Simulation summary

YbFe₄Ge₂ in P4₂/mnm was studied in PET-OMat-S (machine-learned potential), where its energy of formation equals -0.31 eV per atom. BeZn₃S₂Se₂ in R3m was studied in r2SCAN+D3(BJ)-ATM, where its energy of formation equals -0.95 eV per atom. Ni₂GaSi in P4/mmm was studied in DFT (r2SCAN), where its energy of formation equals -0.37 eV per atom. CrPtNi3 in C2/m was studied in DFT-PBEsol, where its energy of formation equals -0.07 eV per atom. Within DFT (r2SCAN), Pt₄Zn₃Au in Fmm2 is found to have an energy of formation of -0.35 eV per atom. In the lab, Bi2O2Se (I4/mmm) shows a formation enthalpy of -437.7 kJ/mol (298 K, temperature dependence of measured decomposition pressure). Bi₂O₂Se in C2/c was studied in hybrid DFT (HSE06), where its energy of formation equals -0.80 eV per atom. Within DFT (r2SCAN), Ti2WMn3 in P4/mmm is found to have an energy of formation of -0.08 eV per atom. MgZn₅GeO₈ in Immm was studied in MACE-MPA-0 (machine-learned potential), where its energy of formation equals -1.71 eV per atom. Bi₄Se₃O₄ in Amm2 was studied in SCAN+rVV10 (remark: doubtful: it includes the strain energy of another functional's geometry), where its energy of formation equals -0.83 eV per atom. HfZrTiTe₃Se₃ in Cm was studied in r2SCAN+rVV10 (remark: doubtful: it includes the strain energy of another functional's geometry), where its energy of formation equals -1.20 eV per atom. Within PET-MAD-S 1.6 (machine-learned potential), Hf₃N₄ in C2/m is found to have an energy of formation of -1.93 eV per atom. Within hybrid DFT (HSE06), Ti₅Cu in Cmmm (remark: doubtful: it includes the strain energy of another functional's geometry) is found to have an energy of formation of 0.09 eV per atom. Within SevenNet-l3i5 (machine-learned potential), ordered Hg₀.₅Zn₀.₅S₀.₂₅Te₀.₇₅ in Cm is found to have an energy of formation of -0.31 eV per atom. ordered WSe₀.₅Te₁.₅ in P2₁/m was studied in rev-vdW-DF2, where its energy of formation equals -0.16 eV per atom. Within SCAN+rVV10, ordered CdAl₁.₅In₀.₅O₄ in R-3m is found to have an energy of formation of -2.52 eV per atom. ordered Mg₀.₂₅Hg₀.₇₅Te in R3m was studied in DFT-PBEsol, where its energy of formation equals -0.31 eV per atom.